Simulation summary

## SrMg₂Bi₂ (space group P3̄m1), (0001) surface
r2SCAN results
specific surface energy: 0.53 J/m²

## Cr₂B₃ (space group Cmcm)
LDA results
atomic volume: 7.5 A^3/atom
experiment: volume 8.10 Å³/atom (diffraction)

## CuGaAl4Se8 (space group P-4)
r2SCAN results
shear modulus: 28 GPa
E: 69 GPa

## Mn₂GeO₄ (space group Pnma), (100) surface
r2SCAN+U results
valence band maximum below the vacuum level: 4.43 eV

## AgVOF₄ (space group P2₁/c)
r2SCAN+rVV10 results
magnetization M: 0.00 μ_B/atom

## Mn5Co2 (space group R-3m)
r2SCAN, with independent particles results
film k at 193 nm: 1.88
film refractive index at 193 nm: 1.14
absorber thickness for OD = 3 at λ = 193 nm: 59 nm

## Be₂TeS (space group I4̄2d)
HSE06+D3 results
E_form: -0.77 eV/atom

## Ag₂HfTe₃ (space group C2/m)
DD-r2SCANH with spin-orbit coupling results
DD-r²SCANH direct–fundamental gap difference E_g,dir − E_g: 0.13 eV

## Pb₃S₂I₂ (space group C2/m)
optB86b-vdW results
E_form: -0.58 eV/atom

## Mn₄Co₅Ga (space group R3̄m)
r2SCAN results
ρ: 8.30 g/cm3
cohesion energy: 4.10 eV/atom
density of states at the Fermi level: 0.70 per eV per atom

## Zn₂TeS (space group I4̄2d)
r2SCAN results
magnetization M: 0.00 μ_B/atom

## GaSiO₃ (space group P3̄1m), wavelength: 248
HSE06 with independent particles results
HSE06 absorption coefficient at 248 nm: 0 per μm
HSE06 high-frequency dielectric constant in the independent-particle approximation: 3.06
Abbe number from the HSE06 band structure: 50.7

## Mg₂HgZnS₄ (space group I4̄2m)
r2SCAN+rVV10 results
atomic volume: 22.3 A^3/atom

## BaSbSe2F (space group P-1)
DD-RSH-CAM with spin-orbit coupling results
calculated DD-RSH-CAM minimum direct gap minus fundamental gap: 0.24 eV

## CsGaO2 (space group Fd-3m)
HSE06 results
magnetization M: 0.00 μ_B/atom

## BaLa2O4 (space group Pnma)
r2SCAN results
ρ: 6.34 g/cm3
decomposition energy ΔE_d (compound minus competing phases): -13 meV atom⁻¹
cohesion energy: 6.47 eV/atom

## YZr4O9 (space group P1)
r2SCAN results
ρ: 5.77 g/cm3
decomposition energy ΔE_d (compound minus competing phases): 83 meV atom⁻¹
cohesion energy: 7.39 eV/atom

## 3R-CuAlO₂
PBEsol with ACBN0's U's results
average p-shell U value of the most electronegative anion from the ACBN0 functional: 6.7 eV

## SrZn₂As₂ (space group P3̄m1), bands: hse06, direction: fastest, kelvin: 300, field: 100, length: 50, height: 0.375
ensemble Monte Carlo (on r2SCAN's valleys corrected by HSE06, with an input set by hand) results
remark: with an input chosen by hand, with couplings borrowed from higher states
longitudinal electron mobility (∥ E, Monte Carlo): 750 cm²/Vs

## CaHgO₂ (space group R3̄m)
r2SCANh results
calculated bandgap energy: 3.71 eV

## zinc-blende BeO
r2SCAN results
atomic volume: 6.8 A^3/atom
experiment: BeO (P63mc): volume 6.90 Å³/atom (diffraction)

## Y2ZrO5 (space group C2/c)
r2SCAN results
remark: without LO-TO splitting
highest phonon wavenumber at q = 0 (without LO–TO splitting): 736 cm⁻¹

## V₃SiC (space group Cmcm)
r2SCAN results
magnetization M: 0.00 μ_B/atom

## NiWO₄ (space group P2/c)
r2SCANh results
calculated bandgap energy: 3.57 eV
experiment: band gap 2.97 eV (wolframite)

## 2H-CdI₂, (101̄2) surface
r2SCAN+rVV10 results
specific surface energy: 0.23 J/m²

## GeSb₃Se₆ (space group R3)
rev-vdW-DF2 results
ρ: 5.18 g/cm3
decomposition energy ΔE_d (compound minus competing phases): 115 meV atom⁻¹
density of states at the Fermi level: 0.35 per eV per atom

## MgCd₃S₄ (space group P4̄3m), (110) surface
r2SCAN results
specific surface energy: 0.52 J/m²

## C49 TiSi₂ (space group Cmcm), (150) surface
r2SCAN results
specific surface energy: 1.75 J/m²

## CrVO₄-III
r2SCAN results
phonon mean free path at 50% cumulative lattice thermal conductivity at room temperature (BTE, r2SCAN): 74.2 nm
Γ_4ph/Γ_total of heat-carrying phonons at room temperature (r2SCAN, BTE): 3.0 %

## Zr₃Nb₂Ge₃ (space group P6₃/mcm)
r2SCAN results
ρ(300 K) for 8 nm × 8 nm wire (r2SCAN, SOC-corrected where applicable): 40.8 μΩ cm
Drude relaxation time at room temperature (r2SCAN, with any spin-orbit correction): 10.8 fs
resistivity due to phonon scattering at 77 K, calculated with Ziman's formula: 9.09 μΩ cm
plasma frequency (r2SCAN, with any SOC correction): 2.71 eV
r2SCAN phonon-limited temperature coefficient of resistivity α at room temperature with any correction for spin-orbit coupling: 0.366 % per K
resistivity anisotropy ρ_max/ρ_min (r2SCAN, with any spin-orbit correction): 3.31

## PrSbTe (space group P4/nmm)
the Hubbard-I limit (on PBEsol, with multiplets scaled to measurement) results
f-ion valence in the Hubbard-I approximation: 3
Hubbard-I charge-transfer energy Δ_CT (filled bands → f shell): 2.9 eV

## Y₂SnTe (space group R3̄m)
r2SCAN results
E_form: -1.27 eV/atom